First-principles data

Measurements on ScBO3 (R-3c) find a density of 3.45 g/cm³ (calcite type). When calcite-type scandium orthoborate [R$\bar{3}$c] is calculated with HSE06, the calculated lowest direct bandgap is 6.29 eV, the D$_{calc}$ is 3.44 g cm⁻³ and the decomposition energy ΔE$_{d}$ (compound minus competing phases) is -20 meV atom⁻¹.
When NaTaN2 [I-42d] is calculated with HSE06, the calculated lowest direct bandgap is 3.87 eV and the calculated E$_{g}$^SOC is 3.74 eV.
We ran HSE06 on NaPrO2 [I41/amd] (remark: 4f levels left out) and found that its calculated lowest direct bandgap is 4.80 eV.
When CdGaBO$_{4}$ [I$\bar{4}$] is calculated with HSE06, the calculated lowest direct bandgap is 4.62 eV, the D$_{calc}$ is 5.19 g cm⁻³ and the decomposition energy ΔE$_{d}$ (compound minus competing phases) is -6 meV atom⁻¹.
When NiGeO$_{3}$ [R$\bar{3}$] is calculated with HSE06, the calculated lowest direct bandgap is 4.86 eV and the calculated E$_{g}$^SOC is 4.75 eV.
When double perovskite NaGdMgWO$_{6}$ is calculated with r2SCAN+U, the calculated lowest direct bandgap is 4.12 eV.
When NiV$_{2}$Te$_{2}$O$_{10}$ [P$\bar{1}$] is calculated with r2SCAN+U, the calculated lowest direct bandgap is 2.32 eV and the calculated E$_{g}$^SOC is 2.15 eV.
When Na$_{2}$ZnPtO$_{4}$ [P2/m] is calculated with HSE06, the calculated lowest direct bandgap is 3.13 eV, the calculated E$_{g}$^SOC is 2.77 eV, the D$_{calc}$ is 7.02 g cm⁻³ and the decomposition energy ΔE$_{d}$ (compound minus competing phases) is 21 meV atom⁻¹.
When CaAg$_{2}$Se$_{2}$ [P$\bar{3}$m1] is calculated with r2SCANh, the calculated lowest direct bandgap is 1.60 eV, the D$_{calc}$ is 5.93 g cm⁻³ and the decomposition energy ΔE$_{d}$ (compound minus competing phases) is 5 meV atom⁻¹.
When Ta$_{3}$O$_{6}$N [Cm] is calculated with HSE06, the calculated lowest direct bandgap is 3.31 eV.
When LiCa$_{3}$RuO$_{6}$ [R$\bar{3}$c] is calculated with HSE06, the calculated lowest direct bandgap is 2.85 eV and the calculated E$_{g}$^SOC is 2.82 eV.
Experimentally, Cd0.25Zn0.75S (alloy, P63mc) has a band gap of 3.2 eV (film, optical absorption). When ordered Cd$_{0.25}$Zn$_{0.75}$S [I$\bar{4}$2m] is calculated with HSE06, the calculated lowest direct bandgap is 2.89 eV, the D$_{calc}$ is 4.27 g cm⁻³ and the decomposition energy ΔE$_{d}$ (compound minus competing phases) is 10 meV atom⁻¹.
When CaLaMgTaO$_{6}$ [P2$_{1}$] is calculated with HSE06, the calculated lowest direct bandgap is 6.05 eV.
When Li$_{4}$SrP$_{2}$ [R$\bar{3}$m] is calculated with HSE06, the calculated lowest direct bandgap is 2.50 eV and the calculated E$_{g}$^SOC is 1.63 eV.
Experiment gives LuVO4 (I41/amd) a band gap of 3.8 eV (single crystal). When zircon-type lutetium vanadate is calculated with HSE06, the calculated lowest direct bandgap is 4.48 eV.
We ran HSE06 on AgCdGaTe$_{3}$ [C222$_{1}$] and found that its calculated lowest direct bandgap is 1.29 eV.